DFT results

With PET-OMat-S (machine-learned potential), we obtain for NiAg3In2 (space group Pm, monoclinic) a volume of 18.0 Å³ per atom.
With DFT (PBEsol), we obtain for Pb3CdTe4 (space group C2/m, monoclinic) a volume of 31.7 Å³ per atom.
With PET-OMAD-S (machine-learned potential), we obtain for Pd4TeSe7 (space group R3, rhombohedral) a volume of 19.9 Å³ per atom.
Calculations on CsTl3Sn2Cl12 (space group P-4m2, tetragonal) with DFT (PBEsol) yield a volume of 27.7 Å³ per atom.
Calculations on KFe2As2 (space group I4/mmm) with DFT (PBE) yield a volume of 19.9 Å³ per atom.
With DFT-LDA, we obtain for YSc2N3 (space group Immm, orthorhombic) a volume of 11.9 Å³ per atom.
With DFT (PBEsol), we obtain for Ga2InAl2N5 (space group Cm, monoclinic) a volume of 9.6 Å³ per atom.
Calculations on Si4GeC3 (space group P3m1, trigonal) with SevenNet-l3i5 (machine-learned potential) (remark: doubtful: it relaxed to a cell whose proportions differ from the given one's by over 8%) yield a volume of 12.4 Å³ per atom.
Calculations on W2Mo (space group I4/mmm) with DFT (PBEsol) yield a volume of 15.6 Å³ per atom.
With SevenNet-0 (machine-learned potential), we obtain for In2TeS (space group Pmn2_1, orthorhombic) a volume of 28.7 Å³ per atom.
With PBE+D3(BJ), we obtain for Si2SeS3 (space group Cm) a volume of 24.8 Å³ per atom.
Calculations on Pb4Te3S (space group Pm-3m) with DFT (PBE) yield a volume of 33.9 Å³ per atom.
With DFT (PBEsol), we obtain for LaHg2 (space group P6/mmm, hexagonal) a volume of 25.3 Å³ per atom. Experimentally, it has a volume of 25.83 Å³/atom (diffraction).
Calculations on GeSe2 (space group I-42d, tetragonal) with DFT (PBE) yield a volume of 29.4 Å³ per atom.
With r2SCAN meta-GGA, we obtain for Rb2Pd3Se4 (space group Fddd, orthorhombic) a volume of 27.4 Å³ per atom.
With PET-OMAD-S (machine-learned potential), we obtain for CaPb3 (space group Pm-3m, cubic) a volume of 28.7 Å³ per atom. Experiment gives it a volume of 29.25 Å³/atom (diffraction).
With r2SCAN+D4, we obtain for β-AgBiSe2 a volume of 24.5 Å³ per atom. In experiments on AgBiSe2 (R-3m), the volume is 24.77 Å³/atom (diffraction).
Calculations on CsAsF6 (space group R-3, rhombohedral) with r2SCAN meta-GGA yield a volume of 16.7 Å³ per atom.
Calculations on LuHf2Zr (space group P-6m2, hexagonal) with DFT (PBEsol) yield a volume of 22.9 Å³ per atom.
Calculations on GeSiO4 (space group C222_1, orthorhombic) with DFT (PBEsol) yield a volume of 15.5 Å³ per atom.
With MACE-MPA-0 (machine-learned potential), we obtain for GaAlN2 (space group Pmn2_1, orthorhombic) a volume of 11.2 Å³ per atom.
With DFT (PBEsol), we obtain for PbCdSSe (space group R3m, rhombohedral) a volume of 24.0 Å³ per atom.
With DFT (PBEsol), we obtain for MgCdZn6O8 (space group Cm, monoclinic) a volume of 12.3 Å³ per atom.
Calculations on Sc3In2GaN6 (space group C2/m, monoclinic) with DFT (PBE) yield a volume of 11.8 Å³ per atom.
Calculations on Be5Hf (space group P6/mmm) with DFT-LDA yield a volume of 9.7 Å³ per atom.
Calculations on SiGe3N4O2 (space group P1) with MACE-MPA-0 (machine-learned potential) yield a volume of 13.7 Å³ per atom.
With rigid-ion Morse (force field), we obtain for tetragonal SrTiO3 (space group I4/mcm, tetragonal) (remark: doubtful) a volume of 12.1 Å³ per atom. Experimentally, it has a volume of 11.84 Å³/atom (diffraction).
Calculations on NiCu5 (space group P2/m, monoclinic) with DFT (PBE) yield a volume of 11.8 Å³ per atom.
With DFT-LDA, we obtain for Nb2O5 (space group Pbam, orthorhombic) a volume of 16.6 Å³ per atom. As measured, Nb2O5 (C2/c) has a volume of 11.91 Å³/atom (diffraction).
Calculations on Sn3Ge (space group P3m1) with r2SCAN meta-GGA yield a volume of 32.1 Å³ per atom.
With PET-OMAD-S (machine-learned potential), we obtain for SrLi (space group Pm-3m, cubic) a volume of 36.5 Å³ per atom.
Calculations on WS2 (space group P6_3/mmc, hexagonal) with r2SCAN+rVV10 yield a volume of 18.1 Å³ per atom. Measurements on WS2 (P63/mmc) find a volume of 17.68 Å³/atom (diffraction).